DFT results

Mg2TiO4 in Imma, no. 74 by r²SCAN => average volume per atom 10.7 Å³ per atom
Cu4AlGaO7 in P63/mmc by SevenNet-0 (machine-learned potential) => average volume per atom 11.0 Å³ per atom
CdHg3S4 in R3m, no. 160, +2.4% [1-100] uniaxial strain by PBEsol => average volume per atom 25.5 Å³ per atom
ZnIn2GeO6 in R3, no. 146, -2.4% [0001] uniaxial strain by PBEsol => average volume per atom 11.0 Å³ per atom
Y2ScNi9 in R-3m, no. 166 by SevenNet-0 (machine-learned potential) => average volume per atom 14.1 Å³ per atom
ZrPd5In in P4/mmm, no. 123 by SG4 => average volume per atom 17.0 Å³ per atom
Pb2SiC in R3m, no. 160, P = 1.5 GPa by PET-MAD-S 1.6 (machine-learned potential) (remark: doubtful: it relaxed to a cell whose proportions differ from the given one's by over 8%) => average volume per atom 22.0 Å³ per atom
B1 YTe by r²SCAN => average volume per atom 29.3 Å³ per atom [experiment: volume 28.57 Å³/atom (diffraction)]
Ni2AsI in R3m, at 1 GPa by rev-vdW-DF2 => average volume per atom 19.6 Å³ per atom
Ga3BP4 in I-42m, no. 121 by PBEsol => average volume per atom 17.6 Å³ per atom
C3H12GaN in R3m, at 2 GPa by rev-vdW-DF2 => average volume per atom 8.1 Å³ per atom [experiment: C3H12GaN (R3m) at ambient pressure: volume 9.78 Å³/atom (150 K, diffraction)]
Co2B in I4/mcm, no. 140, +0.5% [110] uniaxial strain by HSE06 (remark: doubtful) => average volume per atom 8.7 Å³ per atom [experiment: unstrained Co2B (I4/mcm): volume 8.85 Å³/atom (diffraction)]
K2NiF4-type Ca2GeO4, +0.5% [110] uniaxial strain by r²SCAN => average volume per atom 11.7 Å³ per atom [experiment: unstrained Ca2GeO4 (Pnma): volume 14.46 Å³/atom (295 K, diffraction)]
Mg2CdZnTe4 in I-42m, no. 121 by PBEsol => average volume per atom 32.2 Å³ per atom
LiTiRhGe in F-43m by PET-OMAD-S (machine-learned potential) => average volume per atom 13.4 Å³ per atom
Ag6TaNbS8 in P-4m2, no. 115 by BEEF-vdW => average volume per atom 29.4 Å³ per atom
Ta2NbIr3Ga3 in Amm2, Amm2 order with 67% unlike pairs by PBEsol => average volume per atom 15.2 Å³ per atom
NbPt4S6Se4 in P3m1, no. 156 by rev-vdW-DF2 => average volume per atom 19.7 Å³ per atom
AuNi2InSn4 in P-3m1, no. 164, -1% equibiaxial strain in (11-20) by PBEsol => average volume per atom 20.1 Å³ per atom
PbGe3O8 in Immm, no. 71 by PBEsol => average volume per atom 10.6 Å³ per atom
Pb4SnS4Te in I4mm, -0.5% uniaxial strain along [100] by r²SCAN => average volume per atom 28.8 Å³ per atom
Mg2Zr2Sc in I4/mmm, no. 139 by PBEsol => average volume per atom 22.1 Å³ per atom
NaAlGeSe4 in I-4, no. 82 by mBEEF (remark: doubtful: it relaxed to a cell whose proportions differ from the given one's by over 8%) => average volume per atom 27.8 Å³ per atom
Ba2PdS in R-3m, no. 166 by r²SCAN => average volume per atom 33.8 Å³ per atom